Task: estimate the r2SCAN, from the Fermi surface result for CsHf2Zr4Si3Te6 (space group C2/m, #12).
Answer: mean free-carrier plasma frequency ωpl 2.96 eV

Q: What does HSE06 give for LiSi2BN4 (space group Pmn21, #31)?
A: The calculated smallest direct band-gap energy Eg,dir is 6.04 eV.

When MgTe (F-43m) is measured, the band gap is 3.5 eV (quoted in the Experimental column of Table 1) and the band gap is 3.67 eV (2 K).
Q: What does HSE06 give for MgTe (space group P6422, #181)?
A: The calculated smallest direct band-gap energy Eg,dir is 2.54 eV and the calculated electronic band gap Eg with SOC included is 2.48 eV.

When HfO2 (phase not stated) is measured, the density is 10.108 g/cm³ (X-ray diffraction) and the cohesive energy is 7.98 eV per atom (atomization enthalpy at 298 K, from measured heats, thermochemical cycle).
Task: estimate the r²SCAN result for HfO2 (space group P42/nmc).
Answer: D_calc 10.50 g/cm³ and cohesive energy (E_coh) 7.77 eV per atom